Simulation summary

r²SCAN gives BaScTe2F in P4/mmm a lowest optical phonon frequency at Γ (imaginary shown as negative) of 50.56 cm^-1 and a c-axis phonon thermal conductivity κ_ph at T = 300 K of 7.139 W/(m·K).
SevenNet-l3i5 (machine-learned potential) gives Cu2MgGeS2Te2 in Fmm2, #42 a volume of 24.1 Å^3/atom.
AM05 predicts that Pb4Zn2Se3Te3 in Cm, #8 (fixed Pb4Cd2Se3Te3 cell) has a computed E_g of 0.34 eV.
r²SCAN predicts that SrNiF6 in R-3m, #166 (pressure: 8 GPa) has a volume of 11.0 Å^3/atom. Experimentally, SrNiF6 (R-3m) at ambient pressure has a volume of 12.02 Å³/atom (diffraction).
r²SCAN+rVV10 predicts that CoTeI in Pmmn, #59 (+2.4% axial strain in the [100] direction) has a first-shell I bond distance (max.) of 2.608 Å and an average transverse strain of -0.752 %.
EAM (force field) gives CoPdNi2 in R3m (-1.2% biaxial strain in the (0001) plane) a lowest optical phonon frequency at Γ (imaginary shown as negative) of 69.19 cm^-1.
HSE gives NiPtAl2 in P4/mmm, #123 a lowest optical phonon frequency at Γ (imaginary shown as negative) of 94.72 cm^-1.
PET-OMAD-S (machine-learned potential) gives Sn7S3Se4 in R3m a shear modulus (VRH average) of 22.95 GPa, a polycrystalline Young's modulus (Hill) of 60.40 GPa, a stiffness matrix element C11 of 84.15 GPa, a stiffness matrix element C12 of 30.18 GPa, a stiffness matrix element C13 of 48.11 GPa and a stiffness matrix element C33 of 70.43 GPa.